At the rev-vdW-DF2 level, hexagonal BP in P-6m2 shows an electron effective mass of 0.33 m₀. When BP (zincblende, F-43m) is measured, the electron mass is 0.67 m_e (300 K). At the DFT-PBEsol level, tetragonal SiAl7 in P4/mmm shows a theoretical band gap of 0.0 eV. According to PBE+D3(BJ), tetragonal ordered FeS0.75Te0.25 in P4mm (under biaxial strain of +2% in the (001) plane) (remark: doubtful) has a lattice constant a of 3.687 Å, a lattice parameter c of 9.958 Å, a volumetric mass density of 5.485 g/cm3, an average nearest-neighbour interatomic distance of 2.199 Å, a shortest Te–neighbor distance in the first coordination shell of 2.473 Å and a maximum first-shell Te–neighbour separation r_max of 2.473 Å. According to DFT-PBEsol, orthorhombic Si2GeO6 in C222 ((100)-plane biaxial strain: +3%, cell clamped out of plane) has a theoretical band gap of 3.9 eV. According to DFT-r2SCAN, a freestanding sheet of ordered PbS0.5Se0.5 has a lowest zone-center optical phonon frequency (negative if imaginary) of 33.51 1/cm. At the DFT-PBEsol level, rutile VO2 in P42/mnm (+1% biaxial strain in the (001) plane) shows a net magnetic moment μ of 0.3 μB per atom. According to DFT-PBE, TaNb2VC2 in Cm has an average volume per atom of 13 A^3/atom. According to RPBE, trigonal Mn2MgTe3 in P-3m1 (constrained to the CdMn2Te3 lattice) has a net magnetic moment μ of 0.0 μB per atom. According to HSE06@PBE, monoclinic NbInO2S2 in P2_1 (under biaxial strain of -1.6% in the (001) plane) has a theoretical lowest direct bandgap of 2.903 eV. At the DFT-PBE level, MnZnC2O6 in R-3 shows a net magnetic moment μ of 0.5 μB per atom. According to MACE-MPA-0 (machine-learned potential), monoclinic Ga3In3N4Sb2 in Cm (under biaxial strain of +1.5% in the (100) plane) has a strain energy per atom of 2.258 meV/atom and an average in-plane normal stress (+ tensile, − compressive) of 1.261 GPa. At the DFT-r2SCAN level, trigonal V6PN2 in P312 (remark: doubtful: it includes the strain energy of another functional's geometry) shows a ΔH_f of -0.8 eV atom⁻¹. According to DFT-PBEsol, rhombohedral LaB3C3 in R3m has a ΔH_f of -0.1 eV atom⁻¹. At the PET-OMat-S (machine-learned potential) level, Sm in P63/mmc shows an average volume per atom of 34 A^3/atom. Measurements on it find a volume of 33.79 Å³/atom (diffraction). According to DFT-PBE, orthorhombic Al2InPAs2 in Imm2 (under biaxial strain of +1.2% in the (010) plane) (remark: doubtful) has an orientationally averaged electronic relative permittivity ε_r,∞ of 10.46 and a mean long-wavelength refractive index of 3.234. At the DFT-r2SCAN level, tetragonal NiCo3Si8 in I4/mmm shows an average DOS within approximately ±0.4 eV of the Fermi level of 0.258 states/eV per atom.